First-principles data

- Pb2MnO4 (#114): r2SCAN+rVV10 a-axis length 12.768 Å, c lattice constant 5.103 Å [experiment: a = 12.773, c = 5.142 Å (diffraction)]
- K2Cd(CN)4 (#227): DFT-LDA a-axis length 12.465 Å [experiment: a = 12.84 Å (spinel)]